Computed values

We ran PBE+D3(BJ) on Nb₃SnS₈ (Imm2) and found that its volume per atom is 20 Å3/atom.
When LaAlO₃ (I4/mcm) is calculated with SevenNet-0 (machine-learned potential), the volume per atom is 11 Å3/atom. In the lab, LaAlO3 (Pm-3m) shows a volume of 11.08 Å³/atom (diffraction).
We ran GGA-PBE on L12 Pt3Zn (Pm-3m) (+3% uniaxial strain along [001]) and found that its volume per atom is 15 Å3/atom. In the lab, unstrained Pt3Zn (Pm-3m) shows a volume of 14.75 Å³/atom (diffraction).
When ZrTa₇Si₈ (Pmmm) is calculated with GGA-PBEsol, the volume per atom is 16 Å3/atom.
When β-cristobalite SiO₂ (I4̄2d) ((001) plane strained biaxially by +1.5%) is calculated with DFT-LDA, the volume per atom is 15 Å3/atom. When unstrained SiO2 (P3221) is measured, the volume is 12.57 Å³/atom (diffraction).
When Mg₃Cd₄S₂Se₅ (R3m) is calculated with PET-OMAD-S (machine-learned potential), the volume per atom is 26 Å3/atom.
When SrMnPt (Imma) is calculated with SevenNet-0 (machine-learned potential) (remark: not the ground state), the volume per atom is 21 Å3/atom.
We ran MACE-MPA-0 (machine-learned potential) on MgSnN₂ (P3m1) (at 4 GPa) and found that its volume per atom is 14 Å3/atom.
When PtPd2 (Cmcm) is calculated with SevenNet-l3i5 (machine-learned potential), the volume per atom is 15 Å3/atom.
When thiospinel CuIr2S4 (Fd-3m) (-4.5% biaxial strain in the (001) plane) is calculated with GGA-PBE, the volume per atom is 17 Å3/atom. As measured, unstrained CuIr2S4 (Fd-3m) has a volume of 17.05 Å³/atom (295 K, diffraction).
We ran SevenNet-0 (machine-learned potential) on ZnSnO3 (C2/m) and found that its volume per atom is 13 Å3/atom.
We ran PET-OMat-S (machine-learned potential) on HfCo₆Ge₆ (P6/mmm) (uniaxial [112̄0] strain of +1%) and found that its volume per atom is 13 Å3/atom.
When Ni2Zn3Si (Fd-3m) (at 9 GPa) is calculated with MACE-MPA-0 (machine-learned potential), the volume per atom is 12 Å3/atom.
When ordered Mg₀.₃₇₅Zn₀.₆₂₅S (Pm) ((100) plane strained biaxially by -1%) is calculated with r²SCAN, the volume per atom is 20 Å3/atom.
When Sc₃CdB (Pm3̄m) (at 6 GPa) is calculated with r²SCAN, the volume per atom is 19 Å3/atom.
We ran MACE-MPA-0 (machine-learned potential) on ordered Cd₀.₇₅Zn₀.₂₅S (Cm) and found that its volume per atom is 25 Å3/atom.